{"compound": "descloizite (lead zinc vanadate hydroxide)", "method": "HSE06 hybrid DFT", "theoretical band gap [eV]": 4.12}
{"compound": "CsRbBa2F6", "space_group": "#63", "method": "r2SCAN meta-GGA", "theoretical band gap [eV]": 5.60}
{"compound": "KYS2", "space_group": "#166", "method": "HSE06 hybrid DFT", "theoretical band gap [eV]": 3.29, "experimental value": "KYS2 (R-3m): band gap 4.01 eV (doped, band edge in photoluminescence excitation)"}
{"compound": "CaAlSi", "space_group": "#194", "method": "r2SCAN meta-GGA", "theoretical band gap [eV]": 0.00, "experimental value": "CaAlSi (phase not stated): band gap 0 eV (a metal, no gap)"}
{"compound": "Na3Sc2O4F", "space_group": "#166", "method": "DD-r2SCANH", "theoretical band gap [eV]": 7.71}
{"compound": "BaTa2O3(AsO4)2", "space_group": "#167", "method": "DD-r2SCANH with spin-orbit coupling", "theoretical band gap [eV]": 6.25}
{"compound": "Rb2AgRhCl6", "space_group": "P-3m1", "method": "HSE06 hybrid DFT", "theoretical band gap [eV]": 2.77}
{"compound": "ScSbO4", "space_group": "#13", "method": "r2SCAN meta-GGA", "theoretical band gap [eV]": 3.66}
{"compound": "PbB2TeO6", "space_group": "#148", "method": "HSE06 hybrid DFT", "theoretical band gap [eV]": 3.39}
{"compound": "chalcopyrite CuAlSe2", "space_group": "I-42d", "method": "HSE06+D3", "theoretical band gap [eV]": 2.48, "experimental value": "band gap 2.5 eV (optical absorption and thermoreflectance)"}
{"compound": "Ra2Ca(O2)3", "space_group": "#15", "method": "HSE06 hybrid DFT", "theoretical band gap [eV]": 3.90}
{"compound": "CrNiSi2", "space_group": "P21", "method": "r2SCAN meta-GGA", "theoretical band gap [eV]": 0.00}
{"compound": "Sr2Au3TaO6", "space_group": "#182", "method": "HSE06 hybrid DFT", "theoretical band gap [eV]": 3.20}
{"compound": "gallium germanium telluride", "space_group": "#166", "method": "r2SCAN+rVV10", "theoretical band gap [eV]": 0.50}
{"compound": "2H-CdI2", "space_group": "P-3m1", "method": "HSE06 hybrid DFT", "theoretical band gap [eV]": 3.28, "experimental value": "band gap 3.48 eV (an indirect gap, at 77 K, by optical absorption, on a single crystal)"}
{"compound": "PbSiF8", "space_group": "#12", "method": "HSE06+D3", "theoretical band gap [eV]": 4.93}